Compound  Space group  Case  observed  Method  Remark  Result
Y₃Rh₃Ga₈  Immm, No. 71  (123) face  -  r2SCAN  -  E_vac − E_F 4.16 eV
Sc₂FeAl₄Si₂  I4/mmm, No. 139  -  -  r2SCAN  -  K_0 103 GPa
NiVTe₂  Pmna, No. 53  -  -  r2SCAN+rVV10  -  density 6.88 g/cm^3; energy relative to the most stable decomposition products 15 meV atom⁻¹; atomisation energy per atom 4.09 eV/atom; N(E_F) 0.20 per eV per atom
Zr₄AlC₃  P6₃/mmc, No. 194  oxygen at an interstitial site (Oᵢ)  -  revTPSS  -  O binding energy (one added atom) 4.30 eV; ΔV on adding one O atom 6.7 Å³; ΔM_tot of the cell on adding one O atom 0.00 μB
LiCa₃RuO₆  R3̄c, No. 167  (112̄0) face  -  r2SCAN  -  surface energy per unit area 1.13 J/m^2
ordered Cd₀.₂₅Zn₀.₇₅Te  I4̄2m, No. 121  -  -  r2SCAN  -  cell volume per atom 30.1 Å^3/atom
Ti₂Ge  P6₃/mmc, No. 194  -  -  r2SCAN+rVV10  -  formation energy per atom -0.63 eV/atom
Ba₂Sc₂O₅  C2/m, No. 12  -  -  HSE06  -  calculated minimum direct band gap 5.43 eV
Cd₂ZnSe₃  Cc, No. 9  -  -  r2SCAN+rVV10  -  G 18 GPa; Young's modulus of elasticity 50 GPa
BaPt₄As₆  C2/c, No. 15  -  -  the study of doping limits (r2SCAN, against HSE06's band edges)  -  n-type Fermi-level limit below E_C -0.64 eV; p-type Fermi level limit above E_v -1.04 eV; minimum of the electron and hole doping limits -1.04 eV
Fe7Ga3  C2/m  (310) surface  -  r2SCAN  -  surface energy per unit area 1.92 J/m^2
Ho₅AsS₄  Immm, No. 71  (103) face  -  r2SCAN  -  surface energy per unit area 0.91 J/m^2
Cd₃₁MoSe₃₂  Pm3̄m, No. 221  -  -  r2SCAN  the magnetic order is undecided  largest atomic magnetic moment 2.20 μB; spontaneous magnetization 0.02 T; absolute DOS spin polarization at E_F 0.00 %; energy gain of the FM state over the most stable alternative spin configuration -1 meV per magnetic atom
Ga₂AlN₃  Imm2, No. 44  (010) face  -  r2SCAN+rVV10  -  ionization energy 6.08 eV
Pt₃In₂Sb  Cmcm, No. 63  -  -  r2SCAN+rVV10  -  K_0 145 GPa
BaRh2Bi2  P21/m  -  -  r2SCAN+rVV10  -  K_0 86 GPa
BaCaZnP₂  Cmc2₁, No. 36  -  -  r2SCAN+rVV10  -  total magnetic moment per atom 0.00 Bohr magnetons per atom
Pb4(CO3)Br6·H2O  P21/m  gap: HSE06, wavelength: 589, thickness: 500  -  an independent-particle absorption spectrum with spin-orbit coupling (r2SCAN, with HSE06's shift)  -  calculated absorption onset relative to the band gap with spin–orbit coupling 0.04 eV; real part of the complex refractive index at 589 nm including spin-orbit effects 2.45; birefringence at 589 nm with SOC 0.091
Ni2ZnSi2  P-3m1  (01-11) surface, no spin  -  r2SCAN  -  surface energy per unit area 1.40 J/m^2
Sc₃Te₂S₂  R3̄m, No. 166  -  -  r2SCAN+rVV10  -  cell volume per atom 23.2 Å^3/atom
Mg₁₅TaSi₁₆O₄₈  Cm, No. 8  -  -  HSE06  -  calculated bandgap 2.61 eV
Ca₃GaAs₃  Pnma, No. 62  -  -  r2SCAN+rVV10  -  G 34 GPa; Young's modulus of elasticity 84 GPa
Pb3TiO6  C2/m  -  -  r2SCAN  -  density 9.40 g/cm^3; energy relative to the most stable decomposition products 66 meV atom⁻¹; atomisation energy per atom 4.78 eV/atom
Zr2InN  P63/mmc  interstitial S  -  r2SCAN  -  S binding energy (one added atom) -1.46 eV; ΔV on adding one S atom 18.2 Å³; ΔM_tot of the cell on adding one S atom 0.00 μB
LaMg₆Ge₂  P4/mmm, No. 123  (112) face  -  RPBE  -  ΔE_Cl (RPBE) -2.12 eV
Sr₂AuN  Cmcm, No. 63  (011) face  -  r2SCAN  -  surface energy per unit area 0.61 J/m^2
Sr3Ge2O7  I4/mmm  -  -  r2SCAN+rVV10  -  K_0 158 GPa
TiVRe₂  Fm3̄m, No. 225  (110) face  -  r2SCAN  -  surface energy per unit area 3.27 J/m^2
Ca₂PbSi₃O₉  P1̄, No. 2  -  volume = 13.24 Å³/atom (diffraction)  r2SCAN+rVV10  -  cell volume per atom 12.9 Å^3/atom
Th₄As₃S  P2/c, No. 13  (121) face  -  r2SCAN  -  E_vac − E_F 2.90 eV
Na₂Fe(SO₄)F₃  P2₁/m, No. 11  -  -  r2SCAN+U  -  G 24 GPa; Young's modulus of elasticity 59 GPa
NiBe  Pm-3m  (210) surface, no spin  -  r2SCAN  -  surface energy per unit area 2.75 J/m^2